Calculated properties

According to PBEsol+D3(BJ), a two-dimensional structure of Ge₂CO₂ (I4̄m2) (number of layers: 2) has a theoretical E_g (direct) of 1.603 eV.
Experiment gives bulk PbTe0.5Se0.5 (alloy, Fm-3m) a band gap of 0.3 eV (300 K, optical gap). According to LDA, the (110) facet of ordered PbTe₀.₅Se₀.₅ (Pmc2₁) (slab thickness = 9.6 Å) has a theoretical E_g (direct) of 0.359 eV.
According to HSE06@PBE, BiSbSe₂I₂ (Pmc2₁) has a theoretical E_g (direct) of 2.079 eV.
At the HSE06@PBE level, a (101) film of ZrO2 (about 15 Å thick, with S for the outermost O) shows a theoretical E_g (direct) of 3.540 eV.
As measured, bulk SiO2 (P42/mnm) has an optical gap of 8.75 eV (single crystal, 290 K, optical absorption threshold). According to PBE, the (0001) surface of alpha-quartz SiO2 (P3221) (7.3 Å film) has a theoretical E_g (direct) of 3.718 eV.
At the LDA level, ordered GeS₀.₂Te₀.₈ (Cm) shows a theoretical E_g (direct) of 0.461 eV.
At the HSE06@PBE level, SrHBr (P4/nmm) shows a theoretical E_g (direct) of 4.905 eV.
According to rev-vdW-DF2, a two-dimensional structure of ordered Sn₀.₅Ge₀.₅Se (Pmc2₁) (number of layers: 3) has a theoretical E_g (direct) of 0.644 eV.
According to HSEsol, the (010) surface of GeSiN2O (Cm) (6.0 Å film) has a theoretical E_g (direct) of 3.329 eV.
At the PBEsol level, the (100) facet of Sc₂InN₃ (C2/m) (slab thickness = 9.6 Å) shows a theoretical E_g (direct) of 0.253 eV.
As measured, AlN (F-43m) has a smallest direct gap of 5.93 eV (film, spectroscopic ellipsometry). According to HSE06@PBE, cubic AlN (F4̄3m) has a theoretical E_g (direct) of 5.581 eV.
According to PBE, a two-dimensional structure of HfSSe (P3m1) (number of layers: 2) has a theoretical E_g (direct) of 1.555 eV.